DFT results

Task: estimate the MACE-MPA-0 (machine-learned potential) result for orthorhombic Ca3LaTaAl3O12 (Amm2, No. 38).
Answer: formation energy from the elements -3.14 eV atom⁻¹

Task: estimate the DFT-PBE result for bcc iron (Im-3m, No. 229).
Answer: theoretical density 8.167 g/cm3, ⟨dNN⟩ 2.452 Å, lattice constant a 2.832 Å and mean Fe-site bond distance (CN = 8) 2.452 Å
In the lab, it shows a density of 7.86 g/cm³ (α (bcc)) and a = 2.866 Å (bcc, polycrystal, 298 K, high-purity vacuum-melted iron).

Task: estimate the DFT-PBEsol result for monoclinic Ir2PtPdSi4 (Pm, No. 6) (-3.6% (001) biaxial strain).
Answer: first-shell Pt bond distance (max.) 3.012 Å and ε⊥ (normal to the (001) plane) 3.443 %

Q: What does DFT-PBEsol give for rhombohedral Ag3AsSe3 (R3c, No. 161) (+1.5% (0001) biaxial strain)?
A: The mean atomic volume is 22.4 Å³/atom.
As measured, unstrained Ag3AsSe3 (R3c) has a volume of 23.06 Å³/atom (diffraction).

Task: estimate the SCAN result for spinel MgTi2O4.
Answer: DOS within ~0.4 eV of EF 0.581 states/eV per atom

Task: estimate the GFN1-xTB (tight binding) result for orthorhombic HfTiZr2S8 (C222, No. 21).
Answer: calculated band-gap energy 0.59 eV

Task: estimate the DFT-PBE result for orthorhombic Ba3Ti2SnO9 (Cmmm, No. 65) (-2% (001) biaxial strain) (remark: doubtful).
Answer: reciprocal of the direction-averaged inverse hole effective mass 1.155 m₀

Task: estimate the DFT-PBEsol result for rhombohedral PbSn (R-3m, No. 166) ((10-10) in-plane biaxial strain of +3%, no out-of-plane cell relaxation) (remark: doubtful).
Answer: energy relative to the unstrained structure 15.16 meV/atom